O5SnW (C2), indium substitutional on tin (In_{Sn}), site fraction 1/4
functional: HSE06
calculated HOMO-LUMO gap: 2.219 eV
total spin moment per cell: 1 μB
max. atomic spin moment ms: 0.755 μB

Cd3O7Zn4 (R3m), neutral missing cadmium atom (v_{Cd}) (site 2 of 3), 42-site supercell
functional: HSEsol
calculated HOMO-LUMO gap: 0.077 eV
max. atomic spin moment ms: 0.684 μB

Mo3S6Te2W (P-6m2)
functional: PBEsol
calculated HOMO-LUMO gap: 0.000 eV

I6NbV (P-31m)
functional: PBEsol
remark: doubtful: the moment doesn't fit the electron count, so bands are partly filled on this k-mesh
calculated HOMO-LUMO gap: 0.000 eV

Li7O6Ta (R3), tin substitutional on lithium (Sn_{Li}) (site 1 of 3), site fraction 1/14
functional: DD-r2SCANH
calculated HOMO-LUMO gap: 2.647 eV
total spin moment per cell: 1 μB
max. atomic spin moment ms: 0.212 μB

alpha-GeTe (R3m), Cr substituting for Ge, 6.25% Cr
functional: AM05
calculated HOMO-LUMO gap: 0.000 eV

HgZn2S2Te (P3m1), neutral S-on-Te antisite, 24-atom cell
functional: PBEsol
calculated HOMO-LUMO gap: 0.051 eV

Ga3In2P2Sb3 (Cm)
functional: PBEsol
calculated HOMO-LUMO gap: 0.000 eV

CdPb2Te3 (Immm), neutral tellurium on the lead site (Te_{Pb}), 30-site supercell
functional: PBEsol
calculated HOMO-LUMO gap: 0.000 eV

MgS3Zn2 (P6_3mc), chlorine substitutional on sulfur (Cl_{S}) (next to 3 Mg and 1 Zn), dopant: Cl, 16.7%
functional: DSH
calculated HOMO-LUMO gap: 0.000 eV

NbO5Ta (Cc), neutral missing oxygen atom (v_{O}) (site 5 of 5), 28-site supercell
functional: HSE06
calculated HOMO-LUMO gap: 1.368 eV
max. atomic spin moment ms: 0.455 μB

LaAg3Sb2 (P-3m1), neutral Sb-on-Ag antisite (6-fold site), 36-atom cell
functional: MS0
calculated HOMO-LUMO gap: 0.000 eV

Sr4NiO6 (R-3c)
functional: r2SCANh
calculated HOMO-LUMO gap: 2.530 eV

AlGa4InSb6 (Cm), neutral missing antimony atom (v_{Sb}) (site 4 of 4), 36-site supercell
functional: mBEEF
calculated HOMO-LUMO gap: 0.000 eV

Ga4BAs4Sb (R3m), neutral B vacancy, 40-atom cell
functional: HSE06
calculated HOMO-LUMO gap: 0.000 eV

F6GaRu (R-3), neutral interstitial lithium (Li_{i}), 32-site supercell
functional: HSE06
calculated HOMO-LUMO gap: 0.050 eV
total spin moment per cell: 3 μB
max. atomic spin moment ms: 0.618 μB

Ga4NP3 (P3m1), neutral P-on-Ga antisite (site 2 of 4), 32-atom cell
functional: BEEF-vdW
calculated HOMO-LUMO gap: 0.000 eV

In3Ga5P2Sb6 (Pmm2), neutral P vacancy (next to 4 Ga), 32-atom cell
functional: PBEsol
calculated HOMO-LUMO gap: 0.000 eV

AlIn4P2Sb3 (P1), neutral missing phosphorus atom (v_{P}) (next to 4 In), 30-site supercell
functional: HSE06
calculated HOMO-LUMO gap: 0.000 eV

cinnabar-type mercury(II) selenide, boron substitutional on mercury (B_{Hg}), dopant: B, 8.33%
functional: HSE06+D3(BJ)
calculated HOMO-LUMO gap: 0.000 eV

F6FeTl (R-3), neutral fluorine self-interstitial (F_{i}), 32-site supercell
functional: PBE0
calculated HOMO-LUMO gap: 2.620 eV
total spin moment per cell: 19 μB
max. atomic spin moment ms: 4.357 μB

B-type scandium sesquioxide, vanadium substitutional on scandium (site 3 of 3), site fraction 1/12
functional: revM11
calculated HOMO-LUMO gap: 9.954 eV
total spin moment per cell: 2 μB
max. atomic spin moment ms: 1.867 μB

Mg4SeTe3 (R3m), Bi substituting for Se, 1 in 4
functional: PBE0-1/3
calculated HOMO-LUMO gap: 1.936 eV
total spin moment per cell: 1 μB
max. atomic spin moment ms: 0.340 μB

Cd3Se4TeZn2 (R3m), neutral missing zinc atom (v_{Zn}) (next to 3 Se and 1 Te), 40-site supercell
functional: LDA
calculated HOMO-LUMO gap: 0.000 eV

Cu3Nb2O8 (P-1)
functional: HSE06
remark: not the ground state
calculated HOMO-LUMO gap: 2.930 eV
max. atomic spin moment ms: 0.761 μB
expt.: ordered moment = 0.89 μB (triclinic, polar helicoidal magnetic phase, powder, for Cu, 1.6 K)

CsF6RbTe (P3), neutral missing fluorine atom (v_{F}) (2-fold site), 27-site supercell
functional: PBEsol
calculated HOMO-LUMO gap: 0.882 eV

AlAs3In2 (P2_1), lead substitutional on aluminum (Pb_{Al}), site fraction 1/4
functional: HSE06
calculated HOMO-LUMO gap: 0.000 eV

tetragonal SrHfO3 (I4/mcm), Ru substituting for Hf, 1 in 6
functional: HSE06
calculated HOMO-LUMO gap: 1.320 eV
total spin moment per cell: 2 μB
max. atomic spin moment ms: 1.579 μB

Al2B2O7V (R32), hafnium substitutional on vanadium (Hf_{V}), site fraction 1/4
functional: MN15
remark: doubtful: the run may have ended in a false, metastable or unconverged electronic or spin state
calculated HOMO-LUMO gap: 0.000 eV

HfSe10Sn4 (P-3m1), arsenic substitutional on selenium (As_{Se}) (site 3 of 5), site fraction 1/30
functional: r2SCAN+rVV10
calculated HOMO-LUMO gap: 0.000 eV

IrMgRuTa (F-43m), neutral iridium on the ruthenium site (Ir_{Ru}), 32-site supercell
functional: r2SCAN
calculated HOMO-LUMO gap: 0.000 eV

Ga5Al2As5Sb2 (Cm)
functional: r2SCAN
calculated HOMO-LUMO gap: 0.029 eV